DFT results

Crystal & Space group & System & measured & Method & Result \\
\hline
hafnium tetrachloride & P2/c & - & density 3.9 g/cm³, a = 6.327, b = 7.377, c = 6.2 Å (diffraction, on the paper's own axes) & r2SCAN+D3(BJ) & ρ 3.963 g/cm³; mean NN distance 2.368 Å; a-axis lattice constant 6.287 Å; lattice constant b 7.318 Å; lattice parameter c 6.169 Å; conventional-cell β 109.0 ° \\
MnP-type platinum monogermanide & Pnma & - & a = 5.732, b = 3.701, c = 6.088 Å (diffraction, on the paper's own axes) & DFT (PBE) & ρ 13.20 g/cm³; mean NN distance 2.510 Å; a-axis lattice constant 5.823 Å; lattice constant b 3.743 Å; lattice parameter c 6.181 Å; mean bond length at the Pt site for 10-fold coordination 2.774 Å \\
ordered YTa$_{0.5}$Nb$_{0.5}$O$_{4}$ & P1 & (1+1) SL & - & DFT (PBE) & ρ 6.608 g/cm³; mean NN distance 2.032 Å; a-axis lattice constant 5.210 Å; lattice constant b 5.215 Å; lattice parameter c 5.416 Å; mean bond length at the Nb site for 7-fold coordination 2.083 Å \\
ordered Hf$_{0.5}$Ti$_{0.5}$Si & Cmmm & - & - & DFT (PBEsol) & ρ 7.478 g/cm³; mean NN distance 2.630 Å; a-axis lattice constant 3.746 Å; lattice constant b 4.421 Å; lattice parameter c 7.575 Å; mean bond length at the Si site for 12-fold coordination 2.825 Å \\
CHf$_{2}$N & P4/mmm & (3+3) SL & - & DFT (PBE) & ρ 13.12 g/cm³; mean NN distance 2.264 Å; a-axis lattice constant 3.245 Å; lattice parameter c 13.81 Å; mean bond length at the N site for 6-fold coordination 2.301 Å; mean bond length at the C site for 6-fold coordination 2.294 Å \\
MoNbSi$_{4}$TiV & Pmm2 & (2+2) SL & - & DFT (PBEsol) & ρ 5.767 g/cm³; mean NN distance 2.557 Å; a-axis lattice constant 3.089 Å; lattice constant b 7.862 Å; lattice parameter c 9.484 Å; mean bond length at the Nb site for 10-fold coordination 2.726 Å \\
LiNaTe$_{4}$Zn$_{3}$ & P$\bar{4}$3m & (1+1) SL & - & DFT (LDA) & ρ 5.040 g/cm³; mean NN distance 2.645 Å; a-axis lattice constant 6.237 Å; mean bond length at the Na site for 4-fold coordination 2.802 Å; mean bond length at the Li site for 4-fold coordination 2.599 Å \\
Mg3In3SiGe & Pm & 1 + 1 superlattice & - & DFT (PBE) & ρ 4.614 g/cm³; mean NN distance 2.796 Å; a-axis lattice constant 6.737 Å; lattice constant b 4.296 Å; lattice parameter c 6.769 Å; conventional-cell β 107.8 ° \\
MgZnCd2O4 & P-4m2 & 1 + 1 superlattice & - & DFT (PBEsol) & ρ 5.646 g/cm³; mean NN distance 2.037 Å; a-axis lattice constant 3.376 Å; lattice parameter c 9.770 Å; mean bond length at the Zn site for 4-fold coordination 1.986 Å; mean bond length at the Mg site for 4-fold coordination 1.986 Å \\
Hg2Zn2SeSTe2 & P3m1 & 1 + 1 superlattice & - & DFT (PBEsol) & ρ 6.779 g/cm³; mean NN distance 2.501 Å; a-axis lattice constant 4.268 Å; lattice parameter c 13.95 Å; mean bond length at the Se site for 4-fold coordination 2.603 Å; mean bond length at the S site for 4-fold coordination 2.528 Å \\
NiPd & P4/nmm & (4+4) SL & - & DFT (PBE) & ρ 10.40 g/cm³; mean NN distance 2.556 Å; a-axis lattice constant 2.698 Å; lattice parameter c 14.48 Å; mean bond length at the Pd site for 12-fold coordination 2.747 Å; mean bond length at the Ni site for 12-fold coordination 2.565 Å \\
hexagonal GeMnNi & P6$_{3}$/mmc & - & a = 4.066, c = 5.391 Å (MnGeNi type, hexagonal) & DFT (PBE) & ρ 8.159 g/cm³; mean NN distance 2.447 Å; a-axis lattice constant 4.079 Å; lattice parameter c 5.262 Å; mean bond length at the Mn site for 14-fold coordination 2.688 Å \\